Li8VO6 (R-3) by LDA → volume 7.8 Å³ per atom
AgIn2S4 (I4/mmm) by PET-OMat-S (machine-learned potential) (remark: without LO-TO splitting) → highest zone-center phonon frequency 323 cm⁻¹
B19 IrW by r²SCAN → density 20.88 g/cm³, mean distance to the nearest neighbour 2.726 Å, lattice constant a 4.462 Å, lattice constant b 2.772 Å, lattice constant c 4.835 Å, mean distance from the Ir site to its 12 nearest neighbours 2.768 Å [experiment: a = 4.452, b = 2.76, c = 4.811 Å (on the paper's own axes)]
Fe3Y (R-3m), +1.5% axial strain along [0001] at fixed cross-section by r²SCAN → density of states within about 0.4 eV of the Fermi level 0.904 states/eV per atom, spin polarisation near the Fermi level -65.88 %, largest spin moment on one atom 2.726 μB, energy relative to the unstrained cell 2.282 meV/atom, uniaxial stress, positive in tension 3.065 GPa [experiment: unstrained Fe3Y (R-3m): ordered moment 1.77 μB (polycrystal, for Fe, 2 K, mean over Fe sites)]
CuAu-ordered GaInSb2, uniaxial strain ∥ [110]: +1% by PET-OMat-S (machine-learned potential) (remark: without LO-TO splitting) → highest zone-center phonon frequency 190 cm⁻¹
ReS3SeW (P3m1) by LDA → net magnetic moment 0.06 μB per atom
Ga2N5Sc3 (I4/mmm) by PBEsol → formation energy -1.26 eV per atom
SnSi5C6 (C2) by HSE06@PBE → theoretical band gap 2.29 eV
Nb2O6PbSr (I-42m) by MACE-MPA-0 (machine-learned potential) → lowest optical phonon at the zone centre (negative if imaginary) -43.50 cm⁻¹
MgTe2Zn (P3m1), +1.2% (0001) biaxial strain by LDA → mean electron effective mass 0.12 electron masses
GaS, sheet, +1% uniaxial strain in its plane, at right angles to a shortest lattice vector, other dimensions held by PBE → electron affinity 4.03 eV
Ca2O6TiZr (R3m) by PBE → mean electron effective mass 1.13 electron masses
YFeO3 (P63/mmc), +4.5% biaxial strain in the (0001) plane, other dimensions held by r²SCAN (remark: not the ground state) → theoretical band gap 0.40 eV [experiment: YFeO3 (Pnma): band gap 2.58 eV (indirect, n-type)]
O6Pb2Ti (C222) by r²SCAN → theoretical smallest direct gap 1.896 eV
willemite-II N4Si3 by LDA → theoretical smallest direct gap 4.068 eV [experiment: N4Si3 (cubic spinel, Fd-3m): band gap 4.8 eV (powder, soft X-ray absorption and emission spectroscopy)]
La2AuO4 (I4/mmm) by WC (remark: doubtful) → density of states within about 0.2 eV of the Fermi level 0.064 states/eV per atom
AlBiO3 (P63/mmc) by HSE06@PBE → theoretical smallest direct gap 2.824 eV
NbV3O8 (Cmmm) by PBEsol → longest distance from V to its first shell of neighbours 1.968 Å
PbSe2Zn (P3m1) by rVV10 → hole mass (harmonic mean over directions) 0.448 m_e
Mg4Zn3O7 (R-3m) by SevenNet-l3i5 (machine-learned potential) → elastic constant C44 66.96 GPa, Poisson's ratio (Hill average) 0.283, longitudinal speed of sound in a polycrystal 7.303 km/s, transverse speed of sound in a polycrystal 4.015 km/s, elastic Debye temperature 620.8 K
O8SiZr3 (Immm) by r²SCAN → theoretical smallest direct gap 3.042 eV
cubic KO3Ta, -2% (001) biaxial strain by PBE0 → theoretical smallest direct gap 4.877 eV [experiment: unstrained KO3Ta (Pm-3m): smallest direct gap 4.35 eV (single crystal, spectroscopic ellipsometry)]
Se2TaTe2W (P3m1) by PBE+rVV10L → density of states within about 0.2 eV of the Fermi level 0.536 states/eV per atom
In3Si2Y (P6/mmm) by PBE → density of states within about 0.2 eV of the Fermi level 0.588 states/eV per atom
As2F4GeMo (Amm2) by PBE+D2 → hole mass (harmonic mean over directions) 1.731 m_e
wolframite-type O4ScTa by MACE-MPA-0 (machine-learned potential) → formation energy -3.37 eV per atom
BaHf2O6Sr (P4/mmm), 9 GPa by HSE06@PBE → theoretical smallest direct gap 5.736 eV
GeSSe3Sn (Pm), +2.4% (001) biaxial strain by PET-MAD-S 1.6+D3(BJ) (machine-learned potential) → energy relative to the unstrained cell 11.60 meV/atom, mean in-plane stress, positive in tension 3.131 GPa
GeHfSiTe8Zr, two-dimensional structure, uniaxial strain εxx = +1%, x ∥ shortest lattice vector by revPBE → electron affinity 3.91 eV
δ′-NNb, starting from P63/mmc structure 2 by SevenNet-l3i5 (machine-learned potential) → volume 11.0 Å³ per atom [experiment: volume 10.55 Å³/atom (diffraction)]
BaNbO6PbZr (Pmmm) by PBEsol → formation energy -2.73 eV per atom
orthorhombic N2SiZn (Pna21) by PBE → lattice constant a 5.283 Å, lattice constant b 6.310 Å, lattice constant c 5.072 Å, density 4.772 g/cm³, mean distance to the nearest neighbour 1.828 Å, shortest distance from N to its first shell of neighbours 1.748 Å [experiment: a = 5.246, b = 6.28, c = 5.022 Å (powder XRD, on the paper's own axes)]